First-principles data

Measurements on undoped SrSnO3 (orthorhombic perovskite, Pnma) find a band gap of 4.27 eV (indirect). When Fe substituting for Sn in orthorhombic SrSnO3 in Pnma (1 in 8) is calculated with HSE06, the theoretical largest eigenvalue gap in the neighborhood of the Fermi level is 1.639 eV, the theoretical energy of the lowest unoccupied state relative to the highest occupied state is 1.243 eV, the total spin moment ms of the cell is 4 Bohr magnetons and the largest atomic spin magnetic moment is 3.510 Bohr magnetons.

When neutral V_Te (site 1 of 3) in Cd7S3SeTe3 in R3m (42-atom cell) is calculated with HSE06, the theoretical largest eigenvalue gap in the neighborhood of the Fermi level is 0.588 eV and the theoretical energy of the lowest unoccupied state relative to the highest occupied state is 0.588 eV.

When palmierite-type Ba3Nb2O8 in R-3m is calculated with HSE12, the theoretical largest eigenvalue gap in the neighborhood of the Fermi level is 6.624 eV and the theoretical energy of the lowest unoccupied state relative to the highest occupied state is 6.624 eV.

Experimentally, undoped BaMoO4 (scheelite, I41/a) has an optical gap of 4.47 eV (powder, ball-milled 30 min at 850 rpm, crystallite size 27 nm, UV-Vis absorption). We ran r2SCAN on Si substituting for Mo in BaMoO4 in C2/c (1 in 4) and found that its theoretical largest eigenvalue gap in the neighborhood of the Fermi level is 3.182 eV and its theoretical energy of the lowest unoccupied state relative to the highest occupied state is 0.804 eV.

We ran DD-r²SCANH on BaPb2C2O6F2 in R-3m and found that its theoretical largest eigenvalue gap in the neighborhood of the Fermi level is 6.710 eV and its theoretical energy of the lowest unoccupied state relative to the highest occupied state is 6.710 eV.

When Tc substituting for Mn in MnCoO4 in C2/m (1 in 6) is calculated with HSE06+D3(BJ), the theoretical largest eigenvalue gap in the neighborhood of the Fermi level is 1.125 eV, the theoretical energy of the lowest unoccupied state relative to the highest occupied state is 1.125 eV, the total spin moment ms of the cell is 18 Bohr magnetons and the largest atomic spin magnetic moment is 2.767 Bohr magnetons.

When Al substituting for Zn (site 4 of 4) in Cd2Zn4SSe5 in Cm (1 in 12) is calculated with GAM, the theoretical largest eigenvalue gap in the neighborhood of the Fermi level is 1.227 eV and the theoretical energy of the lowest unoccupied state relative to the highest occupied state is 0.000 eV.

We ran HSE06 on CdB2GeO6 in R-3 and found that its theoretical largest eigenvalue gap in the neighborhood of the Fermi level is 5.460 eV and its theoretical energy of the lowest unoccupied state relative to the highest occupied state is 5.460 eV.

As measured, undoped GeSe2 (amorphous) has an optical gap of 2.25 eV. When Nb substituting for Ge in GeSe2 in I-42d (1 in 10) is calculated with HSE06, the theoretical largest eigenvalue gap in the neighborhood of the Fermi level is 1.364 eV, the theoretical energy of the lowest unoccupied state relative to the highest occupied state is 1.364 eV, the total spin moment ms of the cell is 1 Bohr magnetons and the largest atomic spin magnetic moment is 0.627 Bohr magnetons.

When Cl_S (site 1 of 5) in Zn5Cd2S5Te2 in R3m (1 in 15) is calculated with HSE06, the theoretical largest eigenvalue gap in the neighborhood of the Fermi level is 0.934 eV and the theoretical energy of the lowest unoccupied state relative to the highest occupied state is 0.000 eV.

We ran HSE06 on Co_Nb in potassium niobate in P4mm (16.7% Co) (remark: doubtful) and found that its theoretical largest eigenvalue gap in the neighborhood of the Fermi level is 1.248 eV and its theoretical energy of the lowest unoccupied state relative to the highest occupied state is 1.248 eV.

We ran r2SCAN on a neutral Co vacancy in Sr2CoZnO2Se2 in Cm (32-atom cell) (remark: doubtful: the moment doesn't fit the electron count, so bands are partly filled on this k-mesh) and found that its theoretical largest eigenvalue gap in the neighborhood of the Fermi level is 0.706 eV and its theoretical energy of the lowest unoccupied state relative to the highest occupied state is 0.000 eV.

As measured, MgMoO4 (C2/m) has an optical gap of 4.97 eV (the energy at which the edge's Urbach tails converge, from 100 to 500 K, by optical absorption, on a single crystal). When Mn_Mg (site 2 of 2) in beta-magnesium molybdate (1 in 8) is calculated with HSE06, the theoretical largest eigenvalue gap in the neighborhood of the Fermi level is 3.979 eV, the theoretical energy of the lowest unoccupied state relative to the highest occupied state is 3.979 eV, the total spin moment ms of the cell is 5 Bohr magnetons and the largest atomic spin magnetic moment is 4.357 Bohr magnetons.

We ran HSE06 on neutral V_Ni in K2NiF4-type NiRb2F4 (28-atom cell) (remark: doubtful) and found that its theoretical largest eigenvalue gap in the neighborhood of the Fermi level is 3.024 eV and its theoretical energy of the lowest unoccupied state relative to the highest occupied state is 1.634 eV.

When Si_Al in Al2TiBr8 in C2/c (1 in 8) is calculated with HISS (remark: doubtful), the theoretical largest eigenvalue gap in the neighborhood of the Fermi level is 2.347 eV.

We ran HSE06 on Ir_Ga in Ga2S2Te in I41md (1 in 12) (remark: doubtful: the cell isn't fully relaxed) and found that its theoretical largest eigenvalue gap in the neighborhood of the Fermi level is 1.002 eV and its theoretical energy of the lowest unoccupied state relative to the highest occupied state is 1.002 eV.

We ran SCAN on BaRh4SO7 in R-3m (far pair) and found that its theoretical largest eigenvalue gap in the neighborhood of the Fermi level is 1.318 eV and its theoretical energy of the lowest unoccupied state relative to the highest occupied state is 0.077 eV.

We ran HSE06 on neutral V_Ge in TlGeI3 in Pnma (40-atom cell) and found that its theoretical largest eigenvalue gap in the neighborhood of the Fermi level is 1.937 eV and its theoretical energy of the lowest unoccupied state relative to the highest occupied state is 0.586 eV.

We ran evGW0@r²SCAN on neutral O_i in InSc6N7 in R-3 (28-atom cell) and found that its theoretical largest eigenvalue gap in the neighborhood of the Fermi level is 2.230 eV and its theoretical energy of the lowest unoccupied state relative to the highest occupied state is 2.230 eV.

Measurements on YVO4 (I41/amd) find a band gap of 3.8 eV. When scheelite-type YVO4 in I41/a is calculated with PBEsol+U, the theoretical largest eigenvalue gap in the neighborhood of the Fermi level is 3.020 eV and the theoretical energy of the lowest unoccupied state relative to the highest occupied state is 3.020 eV.

We ran HSE06 on CsFeF4 in P4/nmm (remark: not the ground state) and found that its theoretical largest eigenvalue gap in the neighborhood of the Fermi level is 3.694 eV, its theoretical energy of the lowest unoccupied state relative to the highest occupied state is 3.694 eV and its largest atomic spin magnetic moment is 4.375 Bohr magnetons.

When Zn_Li in AlLaLi2O4 in I-42m (1 in 8) is calculated with r2SCAN (remark: doubtful: the cells may be in different spin or electronic states, so their differences needn't come from the stated change), the theoretical largest eigenvalue gap in the neighborhood of the Fermi level is 4.212 eV.

Measurements on undoped CuGaS2 (I-42d) find a band gap of 2.33 eV. We ran WC on Hf_Cu in chalcopyrite copper gallium sulfide (1 in 8) (remark: doubtful: the moment doesn't fit the electron count, so bands are partly filled on this k-mesh) and found that its theoretical largest eigenvalue gap in the neighborhood of the Fermi level is 0.601 eV and its theoretical energy of the lowest unoccupied state relative to the highest occupied state is 0.000 eV.

We ran PBEsol+U on a neutral Ti-on-Cu antisite in CuTiO3 in P-1 (30-atom cell) (remark: doubtful) and found that its theoretical largest eigenvalue gap in the neighborhood of the Fermi level is 0.779 eV.

When Ir substituting for Ge in HfGeO4 in I41/a (12.5% Ir) is calculated with PBEsol (remark: doubtful), the theoretical largest eigenvalue gap in the neighborhood of the Fermi level is 1.396 eV.

We ran HSE06+D3(BJ) on P_S in KN2O2SF5 in P21/m (1 in 4) and found that its theoretical largest eigenvalue gap in the neighborhood of the Fermi level is 3.200 eV, its theoretical energy of the lowest unoccupied state relative to the highest occupied state is 2.391 eV, its total spin moment ms of the cell is 1 Bohr magnetons and its largest atomic spin magnetic moment is 0.406 Bohr magnetons.

When PdCs2H2 in Pnnm is calculated with r²SCAN0, the theoretical largest eigenvalue gap in the neighborhood of the Fermi level is 3.362 eV and the theoretical energy of the lowest unoccupied state relative to the highest occupied state is 3.362 eV.

We ran DD-r²SCANH on Hf_Ti in titanium orthosilicate in F-43m (12.5% Hf) and found that its theoretical largest eigenvalue gap in the neighborhood of the Fermi level is 8.677 eV and its theoretical energy of the lowest unoccupied state relative to the highest occupied state is 8.677 eV.

In experiments on undoped YTiO3 (orthorhombic perovskite, Pnma), the band gap is 1.0 eV (Mott gap). We ran HSE06 on S substituting for O (4-fold site) in perovskite YTiO3 in Pnma (1 in 24) (remark: doubtful) and found that its theoretical largest eigenvalue gap in the neighborhood of the Fermi level is 2.078 eV.

Experiment gives ZnO (F-43m) a band gap of 3.27 eV (zinc blende). We ran rSCAN on ZnO in F-43m and found that its theoretical largest eigenvalue gap in the neighborhood of the Fermi level is 1.159 eV and its theoretical energy of the lowest unoccupied state relative to the highest occupied state is 1.159 eV.

We ran r2SCAN on neutral Cl_Br in ordered CsCl0.75Br0.25 in I4/mmm (32-atom cell) and found that its theoretical largest eigenvalue gap in the neighborhood of the Fermi level is 5.130 eV and its theoretical energy of the lowest unoccupied state relative to the highest occupied state is 5.130 eV.

When ZnCdMg2Se4 in Cm is calculated with HISS, the theoretical largest eigenvalue gap in the neighborhood of the Fermi level is 3.010 eV and the theoretical energy of the lowest unoccupied state relative to the highest occupied state is 3.010 eV.